{"formula": "LuLaO3", "sg": "P3m1, No. 156", "case": "+2.4% biaxial strain in the (0001) plane, other dimensions held", "experiment": "LuLaO3 (Pnma): optical gap = 5.6 eV (at an unstated temperature, on a single crystal)", "xc": "HSE06@PBE", "computed lowest direct bandgap [eV]": 5.718}
{"formula": "Re2S3Se", "sg": "P3m1", "xc": "revTPSS", "remark": "doubtful: it includes the strain energy of another functional's geometry", "heat of formation [eV atom⁻¹]": -0.2}
{"formula": "HfSSe", "sg": "R3m, No. 160", "case": "+2% uniaxial strain along [1-100]", "xc": "DFT (PBE)", "average electron effective mass [m_0]": 0.27}
{"formula": "CrNiO4", "sg": "Cmcm, No. 63", "case": "-1% uniaxial strain along [100]", "xc": "DFT (PBEsol)", "net spin moment [μB per atom]": 0.3}
{"formula": "TiSrO3", "sg": "R3m, No. 160", "xc": "MACE-MPA-0 (machine-learned potential)", "relative energy E_rel (reference: Pm-3m structure) [meV per atom]": -1.83}
{"formula": "CoMoTi2", "sg": "P2/m, No. 10", "xc": "DFT (PBE)", "average Co-site bond length (14 nearest neighbors) [Å]": 2.834}
{"formula": "CaCdMg2Se4", "sg": "Cm, No. 8", "case": "+2% biaxial strain in the (001) plane", "xc": "GLLB-SC", "orientationally averaged effective hole mass (harmonic average) [m_0]": 0.901}
{"formula": "ZrTiSr2S6", "sg": "P4/mmm, No. 123", "xc": "DFT (PBEsol)", "volume per atom [Å³ per atom]": 23}
{"formula": "ZnCaRb2F6", "sg": "P4/mmm, No. 123", "xc": "PET-MAD-S 1.6 (machine-learned potential)", "elastic modulus C44 [GPa]": 25.72}
{"formula": "In2GeGa2Te5", "sg": "R3m, No. 160", "xc": "PET-OMat-S (machine-learned potential)", "volume per atom [Å³ per atom]": 28}
{"formula": "Mn2PBr", "sg": "Cm, No. 8", "case": "-2% uniaxial strain along [100]", "xc": "DFT (PBE)", "lattice constant a [Å]": 6.657, "b-axis lattice constant [Å]": 3.653, "unit-cell edge length c [Å]": 6.504, "density [g/cm3]": 4.649, "average nearest-neighbor distance [Å]": 2.387, "distance from phosphorus to the closest atom in its first coordination shell [Å]": 2.313}
{"formula": "Cd2STe", "sg": "P3m1, No. 156", "xc": "Stillinger-Weber (force field)", "Voigt–Reuss–Hill shear modulus [GPa]": 26.17, "VRH-averaged elastic modulus E [GPa]": 66.59, "elastic modulus C11 [GPa]": 81.09, "elastic modulus C12 [GPa]": 31.33, "elastic modulus C13 [GPa]": 29.95, "elastic modulus C33 [GPa]": 94.60}
{"formula": "Mn2Fe3", "sg": "Fmmm", "case": "-2.4% biaxial strain in the (001) plane", "xc": "optB88-vdW", "density of states N(E) averaged over approximately E_F ± 0.2 eV [states/eV per atom]": 1.222, "spin polarization near E_F [%]": 36.77, "largest local magnetic moment (spin contribution) [μ_B]": 2.004}
{"formula": "WN", "sg": "C2/m, No. 12", "experiment": "WN (phase not stated): density = 15940 kg/m³, or 15.94 g/cm³", "xc": "DFT (PBEsol)", "density [g/cm3]": 15.37, "average nearest-neighbor distance [Å]": 2.066, "lattice constant a [Å]": 4.082, "b-axis lattice constant [Å]": 3.925, "unit-cell edge length c [Å]": 5.447, "cell angle beta (conventional cell) [degrees]": 101.7}
{"formula": "TiSnBa2O6", "sg": "P4/mmm, No. 123", "xc": "MS2", "computed electronic band gap [eV]": 2.2}
{"formula": "TaGaN2O", "sg": "C2/m, No. 12", "xc": "MACE-MPA-0 (machine-learned potential)", "lowest q = 0 optical phonon frequency ν_opt (minus sign if imaginary) [cm^-1]": -99.87}
{"formula": "Co9NbTi2", "sg": "Cmmm, No. 65", "case": "+1.2% uniaxial strain along [100]", "xc": "r2SCAN meta-GGA", "maximum distance from Nb to its first-shell neighbors [Å]": 2.549, "mean lateral strain ε_lat [%]": -0.313}
{"formula": "CaCsI2Br", "sg": "Pmmm, No. 47", "case": "-1% biaxial strain in the (001) plane", "xc": "r2SCAN meta-GGA", "computed lowest direct bandgap [eV]": 4.363}
{"formula": "cubic perovskite TiBaO3", "case": "at 1.5 GPa", "experiment": "TiBaO3 (Pm-3m) at ambient pressure: band gap = 3.41 eV (thermal gap from high-temperature equilibrium conductivity (above 600 C), conductivity minimum vs PO2)", "xc": "GW (G0W0@PBE)", "computed electronic band gap [eV]": 3.0}
{"formula": "CdCl2-type MnCl2", "experiment": "bulk modulus = 17.8 GPa", "xc": "DFT-LDA", "remark": "not the ground state", "bulk modulus [GPa]": 32}
{"formula": "Y6ScInN8", "sg": "C2/m", "case": "+2.4% uniaxial strain along [001]", "xc": "PBEsol0", "computed electronic band gap [eV]": 2.0}
{"formula": "NbTaO4", "sg": "P21/c, No. 14", "case": "on the lattice of TaIrO4", "xc": "DFT (PBE)", "average nearest-neighbor distance [Å]": 2.032, "average Nb-site bond length (6 nearest neighbors) [Å]": 2.069}
{"formula": "GeSb2Se2Te2", "case": "nanosheet, -1% uniaxial strain in its plane, at right angles to a shortest lattice vector", "xc": "rVV10", "computed electronic band gap [eV]": 0.4}
{"formula": "Ni2Co3Si10", "sg": "Immm, No. 71", "xc": "DFT (PBE)", "maximum distance from Si to its first-shell neighbors [Å]": 2.704}
{"formula": "Sn2HfS5Se", "case": "nanosheet", "xc": "PBE0@PBE", "computed electronic band gap [eV]": 2.1}
{"formula": "Nb2CN", "sg": "Pmmm, No. 47", "xc": "SCAN", "density of states N(E) averaged over approximately E_F ± 0.4 eV [states/eV per atom]": 0.409}
{"formula": "Zn2Mg3S5", "sg": "Immm, No. 71", "xc": "MACE-MPA-0 (machine-learned potential)", "volume per atom [Å³ per atom]": 17}
{"formula": "CdSbS2Br", "sg": "C2/m, No. 12", "case": "+3% uniaxial strain along [100], other dimensions held", "xc": "HSE06@PBE", "computed electronic band gap [eV]": 2.3}
{"formula": "rutile-type MgF2", "case": "+1% biaxial strain in the (001) plane", "experiment": "unstrained MgF2 (P42/mnm): volume = 10.87 Å³/atom (diffraction)", "xc": "DFT (PBE)", "volume per atom [Å³ per atom]": 11}
{"formula": "SiSn", "sg": "R3m, No. 160", "xc": "GFN1-xTB (tight binding)", "volume per atom [Å³ per atom]": 27}
{"formula": "SnFe2BaO6", "sg": "P4/mmm, No. 123", "xc": "DFT (PBEsol)", "density [g/cm3]": 6.863, "average nearest-neighbor distance [Å]": 2.055, "lattice constant a [Å]": 3.843, "unit-cell edge length c [Å]": 7.599, "average Sn-site bond length (12 nearest neighbors) [Å]": 2.651}
{"formula": "Sn2FeMn5", "sg": "Amm2, No. 38", "xc": "MACE-MPA-0 (machine-learned potential)", "volume per atom [Å³ per atom]": 14}